DFT results

Crystal & Space group & System & Method & Remark & Result & experiment \\
\hline
Ag7Cd & Cmmm & -2% equibiaxial strain in (010) & LDA & doubtful & total energy per atom referenced to zero strain 5.367 meV/atom & - \\
Co3PdSi4 & R3 & under biaxial strain of +2% in the (10-10) plane, other dimensions fixed & GGA-PBE & - & near-Fermi-level density of states (DOS, window half-width ≈ 0.2 eV) 0.441 states/eV per atom & - \\
CoCu & Imma & - & PET-OMat-S (machine-learned potential) & - & ΔH_f 0.16 eV/atom & - \\
InGa4ScN6 & Cm & - & PET-OMAD-S (machine-learned potential) & - & softest optical mode frequency at q = 0 (negative if unstable) 94.96 cm^-1 & - \\
Sn3SiC2 & P3m1 & +2.4% biaxial strain in the (0001) plane & r²SCAN+rVV10 & - & near-Fermi-level density of states (DOS, window half-width ≈ 0.2 eV) 0.295 states/eV per atom; total energy per atom referenced to zero strain 15.76 meV/atom; average in-plane normal stress (+ tensile, − compressive) 5.207 GPa & - \\
Sb2Te3 & R-3m & - & PBE+D3(BJ) & - & volume per atom 31.4 Å³/atom & volume = 31.24 Å³/atom (diffraction) \\
MnFe2Pd2Ni7 & Pmm2 & - & GGA-PBE & - & ΔH_f -0.09 eV/atom & - \\
Ga3AlAs2Sb2 & Cm & - & SevenNet-0 (machine-learned potential) & without LO-TO splitting & ω_max(Γ) 304 cm^-1 & - \\
FeIrNi2 & Pmm2 & +0.5% uniaxial strain parallel to [010] & GGA-PBE & - & lattice parameter along the a axis 3.613 angstrom; cell parameter along the b axis 3.698 angstrom; c lattice constant 7.272 angstrom; ρ 12.49 g/cm3; average distance from each atom to its closest neighbor 2.527 angstrom; min. Ir–1NN distance 2.558 angstrom & - \\
In2SbCl & R-3m & - & PET-OMat-S (machine-learned potential) & - & volume per atom 31.3 Å³/atom & - \\
alpha-cristobalite SiO2 & - & ε = +2% along [110], all other strain components zero & PBE0@PBE & - & calculated min. direct gap 7.976 eV & unstrained SiO2 (P42/mnm): optical gap = 8.75 eV (single crystal, 290 K, optical absorption threshold) \\
SnGe3 & P3m1 & +3% shear strain between [1-100] and [0001] & rev-vdW-DF2 & - & near-Fermi-level density of states (DOS, window half-width ≈ 0.2 eV) 0.098 states/eV per atom; total energy per atom referenced to zero strain 1.982 meV/atom; shear stress τ 0.779 GPa & - \\
FeBiCl & Pmn2_1 & - & r²SCAN & - & total magnetic moment per atom 1.04 μ_B/atom & - \\
Al2NP & R3m & - & PET-OMat-S+D3(BJ) (machine-learned potential) & - & ΔH_f -0.72 eV/atom & - \\
chalcopyrite CuAlTe2 & - & - & PBE+D3(BJ) & - & volume per atom 26.9 Å³/atom & - \\
Ti2Nb3N5 & C2/m & +2% uniaxial strain along [100] & PET-MAD-S 1.6 (machine-learned potential) & - & total energy per atom referenced to zero strain 2.849 meV/atom; σ_uniaxial (tensile > 0) 4.443 GPa & - \\